- WMoO6, sheet, +1% uniaxial strain along a shortest lattice vector: HSE calculated VBM–CBM gap 2.36 eV
- Hf$_{2}$SnS$_{3}$Se$_{3}$, sheet: HSE06@PBE calculated VBM–CBM gap 1.30 eV
- 1T-HfS$_{2}$ [P$\bar{3}$m1], +1% biaxial strain in the (0001) plane: GW (G0W0 from PBE) calculated VBM–CBM gap 1.85 eV [measured: unstrained HfS2 (P-3m1): band gap = 1.96 eV]
- InGaO3 [R-3], +1.6% uniaxial strain along [0001]: HSE06+D3(BJ) calculated VBM–CBM gap 3.39 eV [measured: unstrained InGaO3 (β-Ga2O3 type, C2/m): band gap = 3.3 eV (approximate)]
- Ta2O5 [Pmm2], +1.6% uniaxial strain along [010]: PBE0@PBE calculated VBM–CBM gap 4.40 eV [measured: unstrained Ta2O5 (phase not stated): band gap = 4.2 eV (300 K)]
- AuF [Fm$\bar{3}$m]: r²SCAN calculated VBM–CBM gap 0.00 eV
- Ga$_{2}$PAs [Cm], +4.5% biaxial strain in the (001) plane, other dimensions held: HSE06@PBE calculated VBM–CBM gap 0.53 eV [measured: unstrained Ga2PAs (alloy, F-43m): band gap = 2.0 eV (300 K)]
- CsHClF [Ima2]: HSE calculated VBM–CBM gap 6.63 eV
- wurtzite AlSb, +4.5% shear strain between [11-20] and [0001]: HSE06@PBE calculated VBM–CBM gap 1.43 eV [measured: unstrained AlSb (F-43m): band gap = 1.6 eV]
- Ag$_{3}$AsO$_{4}$ [P$\bar{4}$3n], on the lattice of Ag3PO4: GGA-PBE calculated VBM–CBM gap 0.00 eV [measured: Ag3AsO4 (P-43n): optical gap = 1.55 eV (from a Tauc plot for direct transitions, at an unstated temperature, by diffuse reflectance, on a powder)]
- Ti$_{6}$NiZn [Pm$\bar{3}$]: GGA-PBEsol calculated VBM–CBM gap 0.00 eV
- NbVTi$_{2}$Si$_{4}$ [Pmmm]: GGA-PBE calculated VBM–CBM gap 0.00 eV
- LaAgOS [P3m1], +0.8% biaxial strain in the (0001) plane: HSE06@PBE calculated VBM–CBM gap 1.37 eV
- In$_{3}$Ga$_{2}$AlSb$_{6}$ [P3m1], P3m1 order with 0% unlike pairs: r²SCAN (remark: doubtful: so small a gap may close between the k-points) calculated VBM–CBM gap 0.09 eV
- Ni2CuSn [Amm2], +2.25% shear strain between [010] and [001]: r²SCAN calculated VBM–CBM gap 0.00 eV
- CuInSe2 [P-4m2]: PBE0 (remark: doubtful: differences from other cells or methods may come from unequal k-meshes, smearings or other settings) calculated VBM–CBM gap 1.34 eV [measured: CuInSe2 (phase not stated): band gap = 1.05 eV (single crystal, 4.2 K, free exciton line plus 7.5 meV exciton binding energy, photoluminescence)]
- Al3InP4 [P-43m], on the lattice of InGa3P4: HSEsol calculated VBM–CBM gap 2.31 eV
- CrBO3 [R-3c]: DFT-LDA calculated VBM–CBM gap 1.36 eV
- MgCdHg$_{2}$Te$_{4}$ [Pmm2], -1.5% uniaxial strain along [001]: HSE06@PBE calculated VBM–CBM gap 0.98 eV
- Nb$_{2}$O$_{5}$ [Pmmn]: PBE0@PBE calculated VBM–CBM gap 4.77 eV [measured: Nb2O5 (amorphous): band gap = 3.4 eV]
- K$_{2}$Te [P6$_{3}$/mmc]: HSE06@PBE calculated VBM–CBM gap 2.56 eV
- cristobalite-type BAsO$_{4}$, +3% biaxial strain in the (001) plane: HSE06@PBE calculated VBM–CBM gap 6.27 eV
- SnTe [Cmcm], -1.5% uniaxial strain along [100]: r²SCAN+rVV10 (remark: doubtful: the gap is so narrow that the bands may be crossed or inverted) calculated VBM–CBM gap 0.12 eV [measured: unstrained SnTe (NaCl type, Fm-3m): band gap = 0.18 eV (300 K)]
- L10 FeNi [P4/mmm]: DFT-LDA calculated VBM–CBM gap 0.00 eV
- BaMnO$_{3}$ [P6$_{3}$mc], -0.75% biaxial strain in the (0001) plane: GGA-PBEsol calculated VBM–CBM gap 0.00 eV
- Pb$_{2}$SnTiO$_{6}$ [P4/mmm]: HSE calculated VBM–CBM gap 3.06 eV
- wolframite InNbO$_{4}$: GGA-PBEsol calculated VBM–CBM gap 3.22 eV
- La$_{2}$Cl$_{3}$Br$_{3}$ [Pm]: GW (G0W0 from PBE) (remark: doubtful) calculated VBM–CBM gap 7.76 eV
- LaYAl$_{2}$O$_{6}$ [I$\bar{4}$2m]: GGA-PBEsol calculated VBM–CBM gap 3.61 eV
- Ga$_{2}$Al$_{2}$N$_{3}$As [Cm], +1.5% uniaxial strain along [001]: GGA-PBE calculated VBM–CBM gap 0.00 eV
- MnMoCN [P$\bar{6}$m2], +2.25% shear strain between [0001] and [1-100]: GGA-PBEsol calculated VBM–CBM gap 0.00 eV
- WAl [P$\bar{6}$m2]: r²SCAN calculated VBM–CBM gap 0.00 eV